We ran DFT (PBEsol) on hexagonal ZnPd2Ca6 (space group P-62m) and found that its theoretical VBM–CBM gap is 0.00 eV. When Fe2GeO5 (space group C2/c) is calculated with r2SCAN+U, the theoretical VBM–CBM gap is 2.52 eV. When CuF2 (space group Pmmn) is calculated with r2SCAN+rVV10, the theoretical VBM–CBM gap is 1.58 eV. We ran r2SCAN meta-GGA on Ca3HgTl (space group I4/mcm) and found that its theoretical VBM–CBM gap is 0.00 eV. We ran r2SCAN meta-GGA on LiGd2MoO6 (space group C2/m) and found that its theoretical VBM–CBM gap is 1.59 eV. When monoclinic Sr4SiI4 (space group C2/m) is calculated with r2SCAN meta-GGA, the theoretical VBM–CBM gap is 0.63 eV. When TlAl2F7 (space group Cmcm) is calculated with HSE06 hybrid DFT, the theoretical VBM–CBM gap is 5.23 eV. When cubic U3BaFr4O12 (space group Im-3) is calculated with HSE06 hybrid DFT, the theoretical VBM–CBM gap is 3.94 eV. When orthorhombic WLaN3 (space group Pna2_1) is calculated with HSE06 hybrid DFT, the theoretical VBM–CBM gap is 1.37 eV. As measured, WLaN3 (R3c) has a band gap of 1.2 eV (powder). We ran HSE06 hybrid DFT on tetragonal FeLiRb2F6 (space group P4/mmm) and found that its theoretical VBM–CBM gap is 3.58 eV. When orthorhombic FeCu2S6 (space group Pnnm) is calculated with DFT (PBE), the theoretical VBM–CBM gap is 0.00 eV. We ran DD-r2SCANH with spin-orbit coupling on monoclinic Pt3BrCl5 (space group C2) and found that its theoretical VBM–CBM gap is 2.66 eV. When rhombohedral Mg2EuSbO6 (space group R3) is calculated with r2SCAN meta-GGA, the theoretical VBM–CBM gap is 0.77 eV. We ran HSE06 hybrid DFT on monoclinic BiLiO2 (space group C2/c) and found that its theoretical VBM–CBM gap is 3.57 eV. When orthorhombic La2O5Se (space group Cmc2_1) is calculated with r2SCAN meta-GGA, the theoretical VBM–CBM gap is 4.31 eV. When Mo2O5 (space group C2/m) is calculated with r2SCAN+U, the theoretical VBM–CBM gap is 2.35 eV. When PbSnAsS (space group P4/nmm) is calculated with r2SCAN meta-GGA, the theoretical VBM–CBM gap is 0.00 eV. We ran HSE06 hybrid DFT on Cd2AlSbO6 (space group P21/c) and found that its theoretical VBM–CBM gap is 3.38 eV. When orthorhombic AlSrF5 (space group P2_12_12_1) is calculated with r2SCAN meta-GGA, the theoretical VBM–CBM gap is 8.47 eV. When Tl2PtI4 (space group P21/c) is calculated with HSE06 hybrid DFT, the theoretical VBM–CBM gap is 1.86 eV. When trigonal Cd2Bi2Se5 (space group P-3m1) is calculated with HSE06 hybrid DFT, the theoretical VBM–CBM gap is 0.76 eV. When hexagonal AuLiCl2 (space group P6_3/mmc) is calculated with HSE06 hybrid DFT, the theoretical VBM–CBM gap is 3.92 eV. When Cs2K3Zn5As5 (space group P-6m2) is calculated with HSE06 hybrid DFT, the theoretical VBM–CBM gap is 1.17 eV. When rhombohedral PbBa2TeO6 (space group R-3) is calculated with HSE06 hybrid DFT, the theoretical VBM–CBM gap is 3.22 eV. We ran DFT (PBE) on monoclinic GdLi3Br6 (space group C2/m) and found that its theoretical VBM–CBM gap is 2.13 eV. We ran r2SCAN+U on monoclinic RuNiLiO4 (space group P2/m) and found that its theoretical VBM–CBM gap is 0.52 eV. When LaSI (space group P63mc) is calculated with HSE06 hybrid DFT, the theoretical VBM–CBM gap is 3.56 eV. We ran G0W0 with spin-orbit coupling on RbIBr2 (space group Pnma) and found that its theoretical VBM–CBM gap is 3.92 eV. We ran HSE06 hybrid DFT on hexagonal MgH2 (space group P6_3/mmc) and found that its theoretical VBM–CBM gap is 0.60 eV. We ran r2SCAN meta-GGA on monoclinic CoMnO5P (space group C2/c) and found that its theoretical VBM–CBM gap is 0.82 eV. We ran r2SCAN meta-GGA on cubic CsIF6 (space group Fm-3m) and found that its theoretical VBM–CBM gap is 4.61 eV. When monoclinic Tl3K2I7 (space group P2/m) is calculated with HSE06 hybrid DFT, the theoretical VBM–CBM gap is 1.55 eV.